Calculated properties

At the vdW-DF-cx level, ZrTi₅N₆ (P4/mmm, No. 123) shows a V/N of 9.9 Å³/atom.
According to DFT (PBEsol), Mg6IrRh2Cu3 (C2/m) (at 12 GPa) has a V/N of 13.4 Å³/atom.
According to hybrid DFT (HSE06), CsAuO₂ (C2/m, No. 12) has a V/N of 21.1 Å³/atom.
According to MS-PBEl, V₂NAs (P6₃/mmc, No. 194) has a V/N of 11.6 Å³/atom.
According to hybrid DFT (HSE06), Cs₂SeS₂ (Cmc2₁, No. 36) has a V/N of 36.7 Å³/atom.
According to BEEF-vdW, NaHS (P21/m) has a V/N of 17.6 Å³/atom.
According to r2SCAN+D3(BJ), MgCd₃S₂Se₂ (Fmm2, No. 42) has a V/N of 25.9 Å³/atom.
According to DFT (r2SCAN), InGa₅Bi₆ (P3m1, No. 156) (-2% (0001) biaxial strain) has a V/N of 32.3 Å³/atom.
According to SevenNet-l3i5 (machine-learned potential), Hf₄CN₃ (Amm2, No. 38) has a V/N of 12.5 Å³/atom.
At the DFT (r2SCAN) level, Ag₅Pb (R32, No. 155) shows a V/N of 19.0 Å³/atom.
At the DFT (PBEsol) level, VPd₇ (I4/mmm, No. 139) (-1% axial strain in the [110] direction) shows a V/N of 14.2 Å³/atom.
At the DFT (PBEsol) level, NiB (P2₁/m, No. 11) shows a V/N of 7.8 Å³/atom. Measurements on NiB (Cmcm) find a volume of 8.02 Å³/atom (diffraction).
At the DFT (r2SCAN) level, HfSn₃O₈ (P-4m2, No. 115) (-0.5% axial strain in the [001] direction) shows a V/N of 13.7 Å³/atom.
According to DFT (r2SCAN), La₃P₂O (Immm, No. 71) has a V/N of 24.1 Å³/atom.
At the hybrid DFT (HSE06) level, ordered Mg₀.₂₅Zn₀.₇₅S (P-43m, No. 215) shows a V/N of 20.6 Å³/atom.
At the PET-OMat-S (machine-learned potential) level, V₂WSi₆ (C222, No. 21) shows a V/N of 13.1 Å³/atom.
At the DFT (PBEsol) level, chalcopyrite MgSiP₂ shows a V/N of 20.7 Å³/atom. In the lab, MgSiP2 (I-42d) shows a volume of 20.65 Å³/atom (diffraction).
At the DFT (r2SCAN) level, K₂CaZrS₄ (P2/m, No. 10) shows a V/N of 24.8 Å³/atom.
At the r2SCAN+D3(BJ) level, Zr2STe3 (Cm) shows a V/N of 29.3 Å³/atom.
At the MACE-MPA-0 (machine-learned potential) level, Sc₄TiO₄ (I4/m, No. 87) shows a V/N of 12.4 Å³/atom.
According to r2SCAN+SOC, chalcopyrite CuGaTe₂ (I-42d, No. 122) has a V/N of 27.4 Å³/atom.
At the hybrid DFT (HSE06) level, ordered Cd₀.₅Zn₀.₅O (P6₃/mmc, No. 194) shows a V/N of 15.4 Å³/atom.
According to rSCAN, Pt₃Al (Pm-3m, No. 221) has a V/N of 14.8 Å³/atom.
According to DFT-LDA, NaAuC₂ (P-6m2, No. 187) has a V/N of 19.7 Å³/atom.
According to DFT (PBEsol), Mg₆SO₃Se₂ (P1, No. 1) has a V/N of 17.2 Å³/atom.
At the hybrid DFT (HSE06) level, Cs₃RbCu₂P₂ (Pm, No. 6) shows a V/N of 32.7 Å³/atom.
At the SevenNet-0 (machine-learned potential) level, TaZrC (P31m) shows a V/N of 15.3 Å³/atom.
At the DFT (PBEsol) level, MgSiP₂O₈ (C2/m, No. 12) shows a V/N of 10.1 Å³/atom.
At the MACE-MPA-0 (machine-learned potential) level, ScAuO₂ (P6₃/mmc, No. 194) shows a V/N of 14.2 Å³/atom.
According to DFT (PBEsol), In₃NbO₄ (Imm2, No. 44) has a V/N of 18.5 Å³/atom.
At the DFT (PBEsol) level, IrB (P4/nmm, No. 129) shows a V/N of 10.5 Å³/atom.
At the PET-MAD-S 1.6+D3(BJ) (machine-learned potential) level, InAlGa₂TeSe₃ (Cm, No. 8) (+0.8% (100) biaxial strain) shows a V/N of 27.7 Å³/atom.